DFT results

According to r2SCAN, Y2Th2Cr8Al5GeC6 (Amm2) (remark: the magnetic order is undecided) has a magnetic moment of 0.02 μB per atom.
At the r2SCAN level, tetragonal Mn$_6$AlSb (P4/mmm) shows a magnetic moment of 0.00 μB per atom.
According to r2SCAN, MoAl4C3 (P-3m1) has a magnetic moment of 0.00 μB per atom.
According to PBEsol, orthorhombic RbLuGeTeO$_7$ (Ima2) has a magnetic moment of 0.00 μB per atom.
At the r2SCAN+U level, orthorhombic CuTiO$_2$ (Pmma) shows a magnetic moment of 0.00 μB per atom.
At the r2SCAN+rVV10 level, monoclinic NiScSe (P2$_1$/m) (remark: the magnetic order is undecided) shows a magnetic moment of 0.11 μB per atom.
According to r2SCAN, orthorhombic HfSi$_2$N$_4$ (Cmce) has a magnetic moment of 0.00 μB per atom.
According to r2SCAN, Co2MnAl (P4/mmm) has a magnetic moment of 0.00 μB per atom. In the lab, Co2MnAl (Fm-3m) shows a net moment of 1 μB/atom (at 4.2 K, by magnetometry, on a polycrystal).
According to r2SCAN, trigonal Nd$_2$EuVSe$_6$ (P$\bar{3}$m1) (remark: 4f moments left out; the magnetic order is undecided) has a magnetic moment of 0.90 μB per atom.
At the r2SCAN+rVV10 level, monoclinic Al$_2$TiTe$_5$ (C2/m) (remark: the magnetic order is undecided) shows a magnetic moment of 0.03 μB per atom.
At the r2SCAN+rVV10 level, LuMgTiH7 (Pm) shows a magnetic moment of 0.00 μB per atom.
At the r2SCAN+U+rVV10 level, trigonal CuFeGaRhO$_5$ (P3m1) shows a magnetic moment of 0.00 μB per atom.